Simulation summary

According to r2SCAN, orthorhombic WTa11 in Cmmm has a volume of 17.9 Å3/atom.
According to HSE06, SrCa3Au4 in P3m1 has a volume of 31.1 Å3/atom.
According to r2SCAN, TiPd2Au4 in C2/m has a volume of 16.4 Å3/atom.
According to PET-MAD-S 1.6 (machine-learned potential), monoclinic ordered Mg0.25Cd0.75Se in C2/m has a volume of 22.4 Å3/atom.
At the rev-vdW-DF2 level, WV2S2Se4 in P3m1 (spins alternating (11-20) planes) shows a volume of 19.7 Å3/atom.
According to r2SCAN, anti-K2NiF4-type Bi2Ca4O (+0.5% strain applied along the [100] axis) has a volume of 26.6 Å3/atom.
Measurements on C7BrF4N (Pna21) at ambient pressure find a volume of 14.34 Å³/atom (180 K, diffraction). At the HSE06+D3 level, orthorhombic C7BrF4N in Pna21 (at 1 GPa) shows a volume of 13.5 Å3/atom.
At the r2SCAN level, hexagonal SnZnNb4C2 in P-6m2 shows a volume of 15.2 Å3/atom.
At the r2SCAN level, hexagonal V2CSb in P63/mmc ((0001) biaxial strain, ε = +4.5%) shows a volume of 14.2 Å3/atom.
At the PET-MAD-S 1.6 (machine-learned potential) level, monoclinic ZnAuSr2 in P21/m ((001) biaxial strain, ε = +0.75%) shows a volume of 30.4 Å3/atom.
At the r2SCAN level, tetragonal Pt4MgCa2Ge3 in P-4m2 shows a volume of 18.9 Å3/atom.
At the r2SCAN level, Y2OsPt3Si4 in P-4m2 (+2.4% biaxial strain in the (001) plane) shows a volume of 17.3 Å3/atom.
At the PET-MAD-S 1.6 (machine-learned potential) level, monoclinic InZnPd2Pt4Mg8 in P2/m shows a volume of 16.3 Å3/atom.
According to rev-vdW-DF2, monoclinic SbP3Se6 in P21/m has a volume of 24.1 Å3/atom.
According to r2SCAN, monoclinic GaPd6Ca2 in C2/m (-2% strain applied along the [100] axis) has a volume of 17.9 Å3/atom.
At the HSE06 level, Cu2In2S3Te in C2 (at 2 GPa) shows a volume of 22.9 Å3/atom.
At the r²SCAN+D3(BJ) level, CSe2 in P42/mnm (at 3 GPa) shows a volume of 24.0 Å3/atom.
At the PBEsol level, MnFe3Co2Ni2 in Amm2 (remark: doubtful) shows a volume of 10.6 Å3/atom.
According to r²SCAN+rVV10, hexagonal GaPtV in P63/mmc (remark: not the ground state; doubtful) has a volume of 14.2 Å3/atom.
According to PBEsol, cubic AgRbCs2F6 in Fm-3m has a volume of 20.4 Å3/atom.
According to r²SCAN+D3(BJ), CH4N2O in Pnma (at 4 GPa) has a volume of 6.8 Å3/atom.
At the r2SCAN level, monoclinic Co7Na4O16 in P21 shows a volume of 10.8 Å3/atom.
According to r2SCAN, monoclinic ZnHg2Cd3Te6 in Cm ((001) biaxial strain, ε = +3%) has a volume of 35.4 Å3/atom.
In experiments on SrCl2 (Fm-3m), the volume is 28.30 Å³/atom (diffraction). According to rev-vdW-DF2, rhombohedral SrCl2 in R-3m has a volume of 29.6 Å3/atom.